First-principles data

Within MEAM (force field), Co$_4$Cu$_3$ (space group P3m1) is found to have a cell volume per atom of 11.4 A^3/atom. Ru$_3$Ir (space group Pmm2) was studied in vdW-DF2, where its calculated energy gap equals 0.00 eV. CsCl-type RuSi (space group Pm-3m) was studied in r²SCAN, where its electronic density of states near the Fermi level (within about 0.2 eV) equals 0.109 states/eV per atom and its relative energy E$_{rel}$ (reference: P213 structure) equals 10.44 meV/atom. A two-dimensional structure of ordered NbS$_{1.5}$Se$_{0.5}$ was studied in MACE-MPA-0 (machine-learned potential), where its average in-plane Young's modulus of the sheet equals 63.65 N/m. LiSr$_2$Ge$_3$ (space group Pnnm) (ε_[010] = -1%, uniaxial) was studied in MACE-MPA-0 (machine-learned potential), where its cell volume per atom equals 25.3 A^3/atom. Within PBE, Pd$_3$Fe (space group Pmmn) is found to have a ΔE$_f$ of -0.09 eV/atom. When Pd3Fe (Pm-3m) is measured, the formation enthalpy is -63.99 kJ/mol (high-temperature direct synthesis calorimetry). InGa3Se4 (space group P3m1) was studied in PBE+D3(BJ), where its hole effective mass (harmonic mean over directions) equals 0.169 m0, its Voigt–Reuss–Hill shear modulus equals 18.04 GPa, its Hill Young's modulus E$_H$ equals 45.13 GPa, its elastic modulus C$_{11}$ equals 83.26 GPa and its elastic modulus C$_{12}$ equals 23.78 GPa. WMoSe4 (space group P-6m2) (+1.2% biaxial strain in the (0001) plane) was studied in PBE+D3(BJ), where its total energy per atom referenced to zero strain equals 3.776 meV/atom and its average in-plane stress (tensile positive) equals 2.603 GPa.